First-principles data

Experimentally, TiGe2 (Fddd) has a volume of 15.97 Å³/atom (diffraction). With DFT (PBEsol), we obtain for titanium digermanide (space group #139) a volume per atom of 15.7 Å3/atom.
Calculations on AlGaZn<sub>3</sub>Se<sub>6</sub> (space group #160) with DFT (PBEsol) yield a volume per atom of 22.3 Å3/atom.
Calculations on AuRb<sub>2</sub>Cl (space group #63) (uniaxially strained by +1.2% along [010]) with HSE06 hybrid DFT yield a volume per atom of 38.3 Å3/atom.
With HSE06 hybrid DFT, we obtain for WTi<sub>4</sub>C<sub>4</sub> (space group #87) a volume per atom of 11.0 Å3/atom.
With r2SCAN meta-GGA, we obtain for MgRh2CuB (space group P4/mmm) a volume per atom of 13.0 Å3/atom.
With DFT (PBEsol), we obtain for Ir2Si (space group Fm-3m) a volume per atom of 14.6 Å3/atom.
Calculations on MnPtS4 (space group P-1) with rVV10 yield a volume per atom of 18.8 Å3/atom.
Experimentally, CsPbBr3 (Pnma) has a volume of 39.66 Å³/atom (293 K, diffraction). With PET-MAD-S 1.6 (machine-learned potential), we obtain for cesium lead tribromide (space group #167) a volume per atom of 40.9 Å3/atom.
With r2SCAN meta-GGA, we obtain for Pt<sub>3</sub>Ti<sub>2</sub> (space group #12) a volume per atom of 15.4 Å3/atom.
Calculations on TlLiNa<sub>2</sub>I<sub>4</sub> (space group #65) with DFT-LDA yield a volume per atom of 31.0 Å3/atom.
With DFT (PBEsol), we obtain for Al<sub>3</sub>Cu<sub>2</sub>NiTiY<sub>2</sub> (space group #38) a volume per atom of 17.0 Å3/atom.
Experiment gives PtSn (P63/mmc) a volume of 19.81 Å³/atom (diffraction). Calculations on NiAs-type PtSn (space group P63/mmc) with WC yield a volume per atom of 20.3 Å3/atom.
With r2SCAN meta-GGA, we obtain for half-Heusler PtTiGe (uniaxially strained by -0.75% along [110]) a volume per atom of 17.5 Å3/atom.
Calculations on HgCu<sub>2</sub>GeS<sub>2</sub>Te<sub>2</sub> (space group #42) (under biaxial strain of +1.6% in the (010) plane) with r2SCAN-L yield a volume per atom of 25.0 Å3/atom.
Calculations on Au3VSe4 (space group P-43m) (-0.75% biaxial strain in the (110) plane) with r2SCAN+rVV10 yield a volume per atom of 26.2 Å3/atom.
With PET-OMAD-S (machine-learned potential), we obtain for InGa5Sb6 (space group R3) (+2% biaxial strain in the (0001) plane) a volume per atom of 30.4 Å3/atom.
Calculations on Zn<sub>3</sub>PbSe<sub>4</sub> (space group #160) with PET-MAD-S 1.6+D3(BJ) (machine-learned potential) yield a volume per atom of 25.5 Å3/atom.
Calculations on Ta<sub>4</sub>V (space group #166) with r2SCAN meta-GGA yield a volume per atom of 17.2 Å3/atom.
With DFT-LDA, we obtain for Zn<sub>2</sub>HgCd<sub>3</sub>Te<sub>6</sub> (space group #8) a volume per atom of 31.4 Å3/atom.
With BLYP, we obtain for NiRuMo<sub>2</sub> (space group #47) a volume per atom of 14.7 Å3/atom.
With PET-OMat-S (machine-learned potential), we obtain for ordered Ga<sub>0.5</sub>Al<sub>0.5</sub>P (space group #12) (at a pressure of 1 GPa) a volume per atom of 20.9 Å3/atom.
With DFT (PBEsol), we obtain for SnHg (space group #221) a volume per atom of 24.7 Å3/atom.
Calculations on Ta2GaB (space group Cm) with r2SCAN meta-GGA yield a volume per atom of 14.9 Å3/atom.
As measured, TiS2 (C2/m) has a volume of 39.12 Å³/atom (diffraction). Calculations on TiS2 (space group P63mc) with HSE06+D3(BJ) yield a volume per atom of 18.3 Å3/atom.
Calculations on ordered In<sub>0.5</sub>Ga<sub>0.5</sub>Se<sub>0.5</sub>S<sub>0.25</sub>Te<sub>0.25</sub> (space group #8) with SevenNet-0+D3(BJ) (machine-learned potential) yield a volume per atom of 27.6 Å3/atom.
With r2SCAN+D3(BJ)+SOC, we obtain for ordered Hg<sub>0.5</sub>Cd<sub>0.5</sub>Se (space group #8) a volume per atom of 28.6 Å3/atom.
With HSE06 hybrid DFT, we obtain for Ru<sub>3</sub>Ir<sub>5</sub> (space group #123) a volume per atom of 13.7 Å3/atom.
With r2SCAN meta-GGA, we obtain for InAl2NAs2 (space group P3m1) (-3% biaxial strain in the (0001) plane) a volume per atom of 19.2 Å3/atom.
Calculations on Ru<sub>3</sub>Mo (space group #194) with r2SCAN+SOC yield a volume per atom of 14.0 Å3/atom.
Calculations on RhIrTiMg (space group #216) with DFT-LDA yield a volume per atom of 14.0 Å3/atom.
Calculations on W2AgRh (space group Pmm2) with r2SCAN meta-GGA yield a volume per atom of 15.3 Å3/atom.
Calculations on ordered Cd<sub>0.6</sub>Hg<sub>0.4</sub>Se (space group #119) with PBEsol0+SOC yield a volume per atom of 27.9 Å3/atom.